Pt4NiAlCo4 (space group Cmmm) by r2SCAN+rVV10 → volume 12.9 Å³/atom
PdF4 (space group I41md) by HSE06 → volume 13.0 Å³/atom [lab value: PdF4 (Fdd2): volume = 12.57 Å³/atom (diffraction)]
MoRu2 (space group C2/m) by r²SCAN → volume 14.2 Å³/atom
TaNbAu4 (space group Cmmm) by HSE06 → volume 17.1 Å³/atom
Ta6Co7 (space group R-3m) by EAM (force field) → volume 14.0 Å³/atom
Cd3ZnSTe2Se (space group Pm) by HSE06 → volume 29.6 Å³/atom
Ti2Ag3Al3 (space group Pmmm) by r²SCAN → volume 16.4 Å³/atom
Sc2NiAl4Si2 (space group I4/mmm) by PBEsol → volume 16.2 Å³/atom
Cs2As2P (space group Fmmm) by PBEsol → volume 37.6 Å³/atom
Cd3S2O (space group Cc) by r²SCAN → volume 21.8 Å³/atom
TiPtCuAl (space group F-43m) by PET-OMat-S (machine-learned potential) → volume 14.6 Å³/atom
Tb2B2C3 (space group Cmmm) by PET-OMat-S (machine-learned potential) → volume 11.9 Å³/atom